Computed values

Calculations on mohite (Cu₂SnS₃) with r²SCAN+rVV10 yield a lattice constant a of 6.614 Å, a lattice constant b of 11.451 Å, a lattice constant c of 6.634 Å and a cell angle β of 109.65 degrees. As measured, Cu2SnS3 (Cc) has a = 6.66, b = 11.54, c = 6.66 Å (powder, XRD, on the paper's own axes).
With DFT-r2SCAN, we obtain for B1 NaH a lattice constant a of 4.779 Å. Measurements on it find a = 4.872 Å (rocksalt).